Experimentally, AlCu (C2/m) has a volume of 14.03 Å³/atom (diffraction). According to RPBE, AlCu (P4/nmm) has a cell volume per atom of 14.2 Å³ per atom.
As measured, VB2 (P6/mmm) has a volume of 7.82 Å³/atom (diffraction). At the MACE-MPA-0 (machine-learned potential) level, AlB2-type VB$_{2}$ shows a cell volume per atom of 7.8 Å³ per atom.
As measured, unstrained Ti2Sr3O7 (I4/mmm) has a volume of 12.92 Å³/atom (diffraction). According to GGA-PBE, n = 2 Ruddlesden–Popper Ti$_{2}$Sr$_{3}$O$_{7}$ (under biaxial strain of +2% in the (001) plane) has a cell volume per atom of 13.6 Å³ per atom.
According to PET-OMat-S+D3(BJ) (machine-learned potential), PbMnI4 (R-3m) (+0.5% biaxial strain in the (0001) plane) has a cell volume per atom of 36.6 Å³ per atom.
At the LDA level, Be2Hf2AlSb (P-6m2) (+0.8% biaxial strain in the (0001) plane) shows a cell volume per atom of 15.8 Å³ per atom.
According to GGA-PBEsol, Pt4Bi7Sb (R3) has a cell volume per atom of 24.9 Å³ per atom.
At the r²SCAN+rVV10 level, Cu$_{7}$TlO$_{4}$ (P2/m, #10) shows a cell volume per atom of 14.2 Å³ per atom.
At the GGA-PBEsol level, Na$_{2}$H$_{3}$CO$_{4}$F (P2$_{1}$/m, #11) (under biaxial strain of +1% in the (010) plane) shows a cell volume per atom of 10.0 Å³ per atom.